[r²SCAN] Ba2LaRuO6 (P-1) (remark: not the ground state): maximum local spin moment = 1.820 μ_B; vs experiment: ordered moment = 1.96 μB (powder, for Ru, neutron diffraction)
[r2SCAN+rVV10] BeMn4Se2Te3 (Cm, monoclinic) (remark: not the ground state): maximum local spin moment = 4.562 μ_B
[r2SCAN+rVV10+SOC] PtMnSe4 (P2/m, monoclinic) (remark: not the ground state): maximum local spin moment = 3.475 μ_B, max. abs. orbital moment on a single atom = 0.016 μ_B
[HISS] CaMn2P2 (P-3m1, trigonal), uniaxially strained by -1.5% along [0001]: maximum local spin moment = 4.572 μ_B; vs experiment: unstrained CaMn2P2 (P-3m1): ordered moment = 4.2 μB (single crystal, for Mn, 6 K, single-crystal neutron diffraction)
[sX-LDA] CdNiC2O6 (R-3, rhombohedral): maximum local spin moment = 1.838 μ_B
[HSE] Rb2MnI4 (I4/mmm, tetragonal): maximum local spin moment = 4.666 μ_B
[r²SCAN] rhombohedral BiFeO3, +1% biaxial strain parallel to (10-10): maximum local spin moment = 3.882 μ_B, energy difference ΔE with respect to the unstrained lattice = 0.945 meV per atom, average in-plane stress (tensile positive) = 1.193 GPa; vs experiment: unstrained BiFeO3 (R3c): ordered moment = 3.75 μB (for Fe)
[HSE] Sr2MnO2Cl2 (I4/mmm, tetragonal), under uniaxial strain of +1.6% in the [001] direction, other dimensions fixed: maximum local spin moment = 4.298 μ_B, energy difference ΔE with respect to the unstrained lattice = 0.931 meV per atom, applied uniaxial stress (σ > 0 for tension) = 0.930 GPa
[r2SCAN+rVV10+SOC] TiWS2Te2 (P-6m2, hexagonal): maximum local spin moment = 0.142 μ_B, max. abs. orbital moment on a single atom = 0.015 μ_B
[HSE] CuPtF6 (R-3), -2% uniaxial strain along [0001]: maximum local spin moment = 0.872 μ_B
[HISS] FrFeF6 (R-3, rhombohedral), at the lattice parameters of FrOsF6: maximum local spin moment = 2.678 μ_B
[DD-RSH-CAM] Gd3Cu2AgO6 (C2/m, monoclinic): maximum local spin moment = 6.981 μ_B
[PBEsol+SOC] LuGdO4 (Cm, monoclinic): maximum local spin moment = 6.733 μ_B, max. abs. orbital moment on a single atom = 0.016 μ_B
[GGA-PBEsol] NiZrF6 (Fm-3m), +1.5% biaxial strain in the (001) plane: maximum local spin moment = 1.714 μ_B, energy difference ΔE with respect to the unstrained lattice = 4.986 meV per atom, average in-plane stress (tensile positive) = 3.212 GPa
[r²SCAN] La2CrMoO8 (C2, monoclinic), uniaxially strained by +2% along [001]: maximum local spin moment = 1.611 μ_B
[HSE12] rhombohedral LaFeO3, under uniaxial strain of -3% in the [0001] direction, other dimensions fixed: maximum local spin moment = 4.221 μ_B; vs experiment: unstrained LaFeO3 (Pnma): ordered moment = 4.65 μB (for Fe, 43 K, neutron powder diffraction)
[N12-SX] FeAuF6 (R-3, rhombohedral), -1.6% biaxial strain parallel to (10-10): maximum local spin moment = 4.154 μ_B
[rVV10] CoC2N2S2 (C2/m, monoclinic), under 1 GPa: maximum local spin moment = 0.780 μ_B; vs experiment: CoC2N2S2 (C2/m): ordered moment = 3.02 μB (for Co, at 1.5 K, by neutron diffraction, on a powder)
[r2SCAN+rVV10] K2GaCoO4 (Pm, monoclinic), at the lattice parameters of K2AuCoO4: maximum local spin moment = 1.740 μ_B
[mBEEF] Ba2Er2O5 (C2/m): maximum local spin moment = 2.775 μ_B
[LC-ωPBE] MoI3 (C2/m): maximum local spin moment = 2.621 μ_B
[SOGGA] CsOsF6 (R-3m, rhombohedral), strained +3.6% in shear between [1-100] and [11-20]: maximum local spin moment = 2.164 μ_B, energy difference ΔE with respect to the unstrained lattice = 0.637 meV per atom, shear stress = 0.302 GPa
[r²SCAN] SrCrF6 (P312, trigonal): maximum local spin moment = 1.723 μ_B
[GGA-PBEsol] RbCeS2 (R-3m, rhombohedral), uniaxially strained by -1.2% along [1-100]: maximum local spin moment = 0.894 μ_B, energy difference ΔE with respect to the unstrained lattice = 0.781 meV per atom, applied uniaxial stress (σ > 0 for tension) = -0.721 GPa